First-principles data

Compound, Symmetry, System, Method, Remark, Result, expt.
tetragonal AlMn2, I4/mmm, -, DFT (r2SCAN), -, density of electronic states g(E) within roughly 0.2 eV on either side of the Fermi level 0.922 states/eV per atom; ⟨vF⟩ 2.259 10⁵ m/s, -
cubic BiDyBa2O6, Fm-3m, -, DFT (r2SCAN), "doubtful: the average over energy may be far from the value at the Fermi level itself, and can even change the other way", density of electronic states g(E) within roughly 0.2 eV on either side of the Fermi level 0.298 states/eV per atom, -
rhombohedral HgPtSr2, R3m, -, DFT (PBEsol), -, density of electronic states g(E) within roughly 0.2 eV on either side of the Fermi level 0.592 states/eV per atom, -
FeAl, Pm-3m, +4.5% shear strain between [001] and [110], MN15-L, -, density of electronic states g(E) within roughly 0.2 eV on either side of the Fermi level 1.095 states/eV per atom; ⟨vF⟩ 3.308 10⁵ m/s; near-EF spin polarization -77.27 %; max. atomic spin moment ms 2.415 Bohr magnetons, unstrained FeAl (Pm-3m): ordered moment 0 μB (for Fe)
rhombohedral Ni2PtGe4, R-3m, "ε_biax = +2.4% in the (0001) plane, all other strains zero", DFT (r2SCAN), -, "density of electronic states g(E) within roughly 0.2 eV on either side of the Fermi level 0.340 states/eV per atom; strain energy Es 16.61 meV atom⁻¹; average in-plane normal stress (+ tensile, − compressive) 6.809 GPa", -
Mn3Al5, P4/mmm, -, r²SCAN+SOC, -, density of electronic states g(E) within roughly 0.2 eV on either side of the Fermi level 0.493 states/eV per atom; max. atomic spin moment ms 2.704 Bohr magnetons; maximum absolute m_orb over all atomic sites 0.014 Bohr magnetons, -
tetragonal PdIr5, P4/mmm, -, r²SCAN+rVV10, -, density of electronic states g(E) within roughly 0.2 eV on either side of the Fermi level 1.003 states/eV per atom, -
La2Pd2In, P4/mbm, -, OFR2, doubtful, density of electronic states g(E) within roughly 0.2 eV on either side of the Fermi level 0.577 states/eV per atom, -
monoclinic SnGe2S4Te2, Cm, -, DFT (r2SCAN), -, density of electronic states g(E) within roughly 0.2 eV on either side of the Fermi level 0.180 states/eV per atom, -
Sc2Cu2Al2InSn, Cmmm, "+2.25% biaxial strain in the (100) plane, other dimensions held", hybrid DFT (HSE06), -, "density of electronic states g(E) within roughly 0.2 eV on either side of the Fermi level 0.368 states/eV per atom; strain energy Es 11.40 meV atom⁻¹; average in-plane normal stress (+ tensile, − compressive) 4.205 GPa", -
Hf4IrRhCo2, Amm2, -, DFT (PBEsol), -, density of electronic states g(E) within roughly 0.2 eV on either side of the Fermi level 0.464 states/eV per atom, -
orthorhombic Pd6Fe2V, Fmmm, -2% uniaxial deformation along [001], DFT (r2SCAN), doubtful, density of electronic states g(E) within roughly 0.2 eV on either side of the Fermi level 0.667 states/eV per atom; near-EF spin polarization -51.65 %; max. atomic spin moment ms 3.357 Bohr magnetons; strain energy Es 2.086 meV atom⁻¹; uniaxial normal stress (compression negative) -2.076 GPa, -